{"compound": "α-quartz silicon(IV) oxide", "method": "DFT-r2SCAN", "electronic dielectric permittivity εel (r2SCAN meta-GGA)": 2.38, "experiment": "electronic permittivity = 2.4 (α-quartz)"}
{"compound": "monoclinic Sn2Hg2SbP3", "space_group": "C2", "method": "r2SCAN+rVV10", "net spin moment [Bohr magnetons per atom]": 0.0}
{"compound": "orthorhombic Si2Te", "space_group": "Cmcm", "method": "r2SCAN+rVV10", "ΔEf [eV atom⁻¹]": 0.0}
{"compound": "rhombohedral mercury cadmium sulfide HgCd4S5", "space_group": "R3m", "system": "oxygen at an interstitial site", "method": "r2SCAN+rVV10", "binding energy of an extra oxygen atom to the host lattice [eV]": -0.04, "effective volume of one added oxygen atom [Å3]": 6.1, "difference in total cell magnetic moment (with minus without one interstitial O atom) [μ_B]": 0.00}
{"compound": "monoclinic Ga16La16O47Se", "space_group": "C2", "method": "DFT-HSE06", "computed band-gap energy [eV]": 4.3}
{"compound": "Ba2LaBiO6", "space_group": "C2/m", "method": "DFT-HSE06", "computed Eg (direct) [eV]": 3.71, "experiment": "band gap = 1.6 eV (optical absorption)"}
{"compound": "orthorhombic silver nickel fluoride AgNiF3", "space_group": "Cmcm", "method": "DFT-HSE06", "computed band-gap energy [eV]": 3.7}
{"compound": "orthorhombic Tm3As2S", "space_group": "Immm", "method": "DFT-r2SCAN", "calculated density [g cm⁻³]": 8.59, "decomposition energy ΔEd (compound minus competing phases) [meV/atom]": -5, "D(EF) [per eV per atom]": 0.23}